First-principles data

| crystal | space group | method | remark | volume per atom [Å^3/atom] | experiment |
|---|---|---|---|---|---|
| trigonal ScInAl₂O₆ | P3̄m1 | DFT (PBEsol) | - | 10.6 | - |
| SC16 GaAs | Pa-3 | PET-OMAD-S (machine-learned potential) | - | 20.9 | GaAs (F-43m): volume = 22.59 Å³/atom (diffraction) |
| VWSi4 | Cmmm | r2SCAN meta-GGA | - | 13.0 | - |
| hexagonal LuAl₃ | P6₃/mmc | r2SCAN+SOC | - | 18.3 | - |
| monoclinic Pb₆Se₂STe₃ | Cm | r2SCAN meta-GGA | - | 31.6 | - |
| omega-Ti | - | PET-MAD-S 1.6 (machine-learned potential) | - | 17.1 | Ti (P63/mmc): volume = 17.64 Å³/atom (diffraction) |
| NaLi3ScNbN4 | Pm | PET-OMat-S (machine-learned potential) | - | 11.5 | - |
| TiO2 | P3221 | SevenNet-l3i5+D3(BJ) (machine-learned potential) | - | 16.9 | TiO2 (P42/mnm): volume = 10.39 Å³/atom (diffraction) |
| cubic Mn3Ga | Fm-3m | PET-OMat-S (machine-learned potential) | not the ground state | 12.1 | - |
| monoclinic Na₄SiGeO₆ | Cm | DFT (PBE) | - | 13.9 | - |
| monoclinic ordered GeSe₀.₅Te₀.₅ | P2₁/m | rev-vdW-DF2 | - | 25.8 | - |
| ZrMn₂ Laves phase | - | MACE-MPA-0 (machine-learned potential) | - | 14.5 | - |
| SrPbHfZrO6 | R3m | DFT (PBEsol) | - | 14.2 | - |
| sphalerite (ZnS) | - | AM05 | - | 19.7 | volume = 19.84 Å³/atom (diffraction) |
| hexagonal GeC | P6₃/mmc | rev-vdW-DF2 | - | 16.2 | - |
| rock-salt YSb | Fm-3m | DFT (PBEsol) | - | 28.6 | volume = 29.28 Å³/atom (diffraction) |